First-principles data

* Mn2FeTe3 [R32], -2.25% biaxial strain in the (0001) plane: PET-OMat-S (machine-learned potential) volume per atom 21.5 Å³/atom
* Ge3 Se5 Sn2 [C2/m], +2% biaxial strain parallel to (001): PET-OMAD-S (machine-learned potential) volume per atom 23.9 Å³/atom
* I2 Ni2 O1 S1 [Pmm2]: optB88-vdW volume per atom 21.0 Å³/atom
* 3C-barium ruthenate: MACE-MPA-0 (machine-learned potential) volume per atom 13.4 Å³/atom; vs lab value: BaRuO3 (R-3m): volume 13.78 Å³/atom (diffraction)